First-principles data

r²SCAN gives PbHg6As2S2F6 in P3m1 a calculated electronic band gap of 1.7 eV. r²SCAN predicts that La6Mg19Al4 in F-43m, no. 216 has a ΔEf of -0.2 eV/atom. r²SCAN predicts that Cu3Ti-type Cu3Sn has a mean atomic volume of 14 A^3/atom. When Cu3Sn (Pmmn) is measured, the volume is 14.05 Å³/atom (diffraction). r²SCAN gives PbCu4Au3O12 in Cmmm, no. 65 a total magnetic moment per atom of 0.0 μ_B/atom. r²SCAN gives Sc4SeS4 in C2/m a total magnetic moment per atom of 0.0 μ_B/atom. r²SCAN predicts that the (01-12) surface of Ag3Mo2O8 in R-3m (slab: large) has an Ead of F using r²SCAN of 1.28 eV. HSE06 gives RbMoS2 in P21/m a calculated electronic band gap of 1.4 eV. r2SCAN+D4 gives Pr7O8Te2 in I4mm, no. 107 a ΔEf of -3.2 eV/atom. r²SCAN gives V2Ga in P4/nmm a G of 64 GPa and a Young's modulus (Y) of 163 GPa. r2SCAN+rVV10 gives HgZn4BeTe6 in Cm, no. 8 a hydrogenic acceptor binding energy of 57.9 meV, an effective Bohr radius of a hydrogenic acceptor of 11.3 Å, a shallow-donor binding energy in the hydrogenic effective-mass approximation of 15.6 meV, a donor Bohr radius of 42.3 Å and a static dielectric constant for point-charge screening of 10.9. r²SCAN gives CsSc2ThAsTe3 in R3m a density of 6.13 g/cm^3, an energy relative to competing phases of 58 meV/atom, a cohesive energy Ec of 4.47 eV/atom and a D(EF) of 0.46 per eV per atom. r2SCAN+U predicts that Y2HgMn4Te4O24 in P1, no. 1 (remark: the magnetic order is undecided) has a total magnetic moment per atom of 0.0 μ_B/atom. r²SCAN predicts that BaGd4Si3O13 in P63, no. 173 has a mean atomic volume of 13 A^3/atom. r²SCAN gives the (001) ZrMn2Fe4Sn6 surface in Cmmm, no. 65 (slab: large) an Ead of F using r²SCAN of -1.06 eV. r2SCAN+U gives (H3O)PbFe5(HSO4)6(SO4)6 in P1, no. 1 a G of 18 GPa and a Young's modulus (Y) of 42 GPa. r²SCAN predicts that Pt2Al in I4/mmm, no. 139 has a total magnetic moment per atom of 0.0 μ_B/atom. r²SCAN predicts that LaSmYMgO5Cl in P21/c, no. 14 has a K0 of 89 GPa. r²SCAN predicts that Sr6Bi3O in Fmm2, no. 42 has a total magnetic moment per atom of 0.0 μ_B/atom. r2SCAN+rVV10 predicts that MgIn8 in I4/mmm, no. 139 has a K0 of 47 GPa. r2SCAN+rVV10 gives LiBaTeF in P4/nmm a ΔEf of -2.6 eV/atom. r²SCAN gives K2ZnHfSeS3 in Cm, no. 8 a total magnetic moment per atom of 0.0 μ_B/atom. r²SCAN gives Mo3ZnSi5 in P3221, no. 154 a density of 6.72 g/cm^3, a cohesive energy Ec of 4.99 eV/atom and a D(EF) of 0.425 per eV per atom. r2SCAN+rVV10 gives Y2Se3 in Fddd, no. 70 a calculated min. direct gap of 1.70 eV. r2SCAN+rVV10 predicts that the (001) surface of TaNbS6 in P-1 (against: TiO2) has a semi-local DFT ionization potential (IP) of 4.94 eV and a semilocal EA of 4.55 eV. the study of doping limits (r2SCAN, against HSE06's band edges) predicts that hexagonal InN has a p-type doping limit above the VBM of 0.09 eV and an EC − EF at the n-type doping limit of -2.89 eV. DD-RSH-CAM with spin-orbit coupling predicts that Cs4Li4Cu2Ga2Se5S3 in P1 has a calculated electronic band gap of 4.0 eV. r²SCAN predicts that the (0001) LaBN2 surface in R-3c, no. 167 has a surface energy per unit area of 1.2 J m-2. r²SCAN gives Zn4GaAlAs2Se4 in Pm, no. 6 a K0 of 67 GPa. r2SCAN+rVV10 gives BiCuI4 in P4122, no. 91 a density of 5.82 g/cm^3, an energy relative to competing phases of 41 meV/atom and a cohesive energy Ec of 2.45 eV/atom. an optimally tuned hybrid with spin-orbit coupling predicts that BaAg2GeS4 in I222 has a calculated electronic band gap of 2.0 eV. When BaAg2GeS4 (I-42m) is measured, the optical gap is 2.02 eV (at room temperature, by diffuse reflectance, on a polycrystalline sample). r2SCAN+rVV10 predicts that BiAs in R3c has a calculated electronic band gap of 0.1 eV. r²SCAN gives the (001) surface of CaGeO3 perovskite in Pnma a surface energy per unit area of 1.3 J m-2.